First-principles data

formula, symmetry, case, functional, remark, result, measured
antiperovskite Y3TlC, Pm-3m, -, PBEsol, -, aggregate compressional wave velocity VP 5.014 km/s; isotropic aggregate VS 3.132 km/s; Debye temperature ΘD from the average sound velocity 361.9 K, -
C₂H₄N₂NiS₄, "P2₁/c, No. 14", -, rVV10, -, formation enthalpy -0.19 eV/atom, -
Sc₃O, "P6₃/mcm, No. 193", -, LDA, doubtful: it includes the strain energy of another functional's geometry, formation enthalpy -1.69 eV/atom, -
Ge₂H₁₂B₂N₂, "P2₁/c, No. 14", -, TASK, -, effective mass of electrons 0.81 mₑ, -
In3B2As2Sb3, R3m, -, LDA, doubtful: it includes the strain energy of another functional's geometry, formation enthalpy 0.46 eV/atom, -
BaRhBiO₆, "P312, No. 149", -, AM05, -, total magnetic moment per atom 0.23 μ_B/atom, -
Ag₂HgSnSSe₃, "Cm, No. 8", -, HSE06, -, effective mass of electrons 0.06 mₑ, -
PtZn7Ag, Fmm2, -, HSE06, -, theoretical energy band gap 0.00 eV, -
V₂Os, "P3̄m1, No. 164", -, HSEsol, -, DOS within ~0.2 eV of EF 0.378 states/eV per atom; ⟨vF⟩ 6.892 10⁵ m/s, -
Zr₄CrN₅, "R3̄m, No. 166", -, PBEsol, -, a-axis length 3.183 Å; c-axis lattice parameter 37.92 Å; density 7.292 g/cc; average nearest-neighbour interatomic distance 2.213 Å; minimum first-shell distance around N 2.113 Å; first-shell N bond distance (max.) 2.283 Å, -
C₉H₈ClNO₃, "P1̄, No. 2", at 1.5 GPa, HSE06+D3, -, a-axis length 6.441 Å; unit cell dimension b 7.197 Å; c-axis lattice parameter 10.58 Å; density 1.662 g/cc; average nearest-neighbour interatomic distance 1.163 Å; minimum first-shell distance around N 1.270 Å, "C9H8ClNO3 (P-1): a = 6.796, b = 7.386, c = 10.817 Å (single crystal, 120 K, single-crystal X-ray diffraction, on the paper's own axes)"
Sr₉Cd₄Bi₉, "Pbam, No. 55", -, r²SCAN, -, a-axis length 13.36 Å; unit cell dimension b 23.59 Å; c-axis lattice parameter 4.912 Å; density 6.694 g/cc; average nearest-neighbour interatomic distance 3.159 Å; minimum first-shell distance around Cd 2.937 Å, "density 6.8 g/cm³ (Ca9Mn4Bi9 type, X-ray diffraction)"
C6H8N10O10, P-1, -, HSE06+D3, -, theoretical energy band gap 3.55 eV, -
CaRhCoP₂, "I4̄m2, No. 119", +0.75% biaxial strain in the (100) plane, PET-OMat-S (machine-learned potential), -, cell volume per atom 15.2 Å^3/atom, -
HfCr₂N, "Amm2, No. 38", -, PET-OMat-S (machine-learned potential), -, cell volume per atom 13.4 Å^3/atom, -
SrNiPdSn, "P6̄m2, No. 187", -, SevenNet-0 (machine-learned potential), -, formation enthalpy -0.51 eV/atom, -
TlSe-type InGaTe2, I4/mcm, -, vdW-DF-cx, -, theoretical energy band gap 0.00 eV, -
HfZr3Co4Pt4In4, P-43m, spins up-up-down-down, LDA, -, total magnetic moment per atom 0.00 μ_B/atom, -
NiCu₄, "I4/mmm, No. 139", -, LAK, doubtful: it includes the strain energy of another functional's geometry, formation enthalpy 0.06 eV/atom, -
BaY₂Se₃, "P3̄m1, No. 164", P-3m1 order, TM, doubtful: it includes the strain energy of another functional's geometry, formation enthalpy -1.94 eV/atom, -
MoF₆ (molybdenum hexafluoride), "P3̄1m, No. 162", at 1 GPa, r²SCAN+D3(BJ), -, cell volume per atom 12.9 Å^3/atom, MoF6 (Pnma) at ambient pressure: volume 14.21 Å³/atom (diffraction)
Ti2RuNiAs2, I-42d, -, r²SCAN, -, cell volume per atom 15.8 Å^3/atom, -
NaSbTe₂, "P1, No. 1", P1 order with 58% unlike pairs, PBEsol, doubtful, effective mass of electrons 0.20 mₑ, -
LiNbPt₂, "P4/mmm, No. 123", -, r²SCAN, -, elastic modulus C13 105.8 GPa; elastic modulus C33 167.6 GPa; elastic modulus C44 101.5 GPa; polycrystalline Poisson's ratio ν (Hill average) 0.273; aggregate compressional wave velocity VP 4.225 km/s; isotropic aggregate VS 2.359 km/s, -
C3H3P7S3, P-1, -, r²SCAN+D3(BJ), -, density 2.219 g/cc; average nearest-neighbour interatomic distance 1.671 Å; a-axis length 6.217 Å; unit cell dimension b 8.740 Å; c-axis lattice parameter 10.16 Å; mean radius of the first coordination shell around the phosphorus site 1.968 Å, -
C4H7I2NS2, Cc, at 2.5 GPa, HSE06+D3(BJ), doubtful, hole effective mass (harmonic mean over directions) 2.411 mₑ, -
Fe6GaAl5, Cmmm, spins alternating (001) planes, BEEF-vdW, -, DOS within ~0.4 eV of EF 1.218 states/eV per atom; largest atomic spin magnetic moment 0.960 Bohr magnetons; E − EFM (reference started ferromagnetic) 22.55 meV per Fe atom, -
GeO₂ (germanium dioxide), "P2₁, No. 4", -, PBEsol, doubtful, average nearest-neighbour interatomic distance 1.739 Å; mean bond length between the Ge site and its 4 nearest neighbours 1.747 Å, -
Sc₂InS, "R3̄m, No. 166", -, PBEsol, -, Debye temperature ΘD from the average sound velocity 371.4 K, -
Mn₂Ga₃, "P3̄m1, No. 164", -1.2% biaxial strain in the (0001) plane, LDA, -, cell volume per atom 13.6 Å^3/atom, -
Zr₆C₃N, "C2, No. 5", -, PET-OMAD-S (machine-learned potential), -, cell volume per atom 15.1 Å^3/atom, -
cadmoselite (cadmium selenide), -, +2.25% shear strain between [0001] and [11-20], bond-order (force field), -, strain energy 0.741 meV atom⁻¹; shear stress 0.411 GPa, -